DFT results

| crystal | space group | system | method | remark | calculated energy gap [eV] | measured |
|---|---|---|---|---|---|---|
| Cu2CoSiS4 | Pc | - | HSE06 | not the ground state | 2.17 | - |
| SrRhCoAs2 | I-4m2 | - | PBEsol+DMFT | - | 0.00 | - |
| ilmenite-type calcium stannate | - | +2% (0001) biaxial strain | HSE06 | - | 4.46 | unstrained CaSnO3 (R-3): band gap = 4.4 eV (powder, optical absorption) |
| AgAuS2 | C2/m, no. 12 | - | LDA (VWN) | - | 0.00 | - |